Calculations on Ti2Sn [Cmmm] with PBEsol yield a volume of 17.8 Å³/atom. In the lab, Ti2Sn (P63/mmc) shows a volume of 17.81 Å³/atom (diffraction). Calculations on tetragonal CaAl<sub>2</sub>Te<sub>4</sub> [P4/nbm] ((001) in-plane biaxial strain of -1%) with r2SCAN yield a volume of 31.5 Å³/atom. Calculations on monoclinic Ca<sub>2</sub>Ga<sub>3</sub>Zn [Cm] with PBEsol yield a volume of 20.3 Å³/atom. Calculations on PdB [I41/amd] with r²SCAN+SOC yield a volume of 10.6 Å³/atom. Calculations on epsilon-Bi<sub>2</sub>O<sub>3</sub> ((100) in-plane biaxial strain of -3%) with MACE-MPA-0 (machine-learned potential) (remark: doubtful: it relaxed to a cell whose proportions differ from the given one's by over 8%) yield a volume of 21.2 Å³/atom. Experiment gives unstrained Bi2O3 (Pccn) a volume of 17.62 Å³/atom (293 K, diffraction). Calculations on trigonal GeSi<sub>2</sub> [P-3m1] with Tersoff (force field) yield a volume of 20.8 Å³/atom. With rVV10, we obtain for Hf2PtSe6 [R-3] a volume of 24.9 Å³/atom. With BLYP, we obtain for hexagonal-diamond Ge [P63/mmc] a volume of 25.7 Å³/atom. Experiment gives Ge (Fd-3m) a volume of 22.63 Å³/atom (diffraction).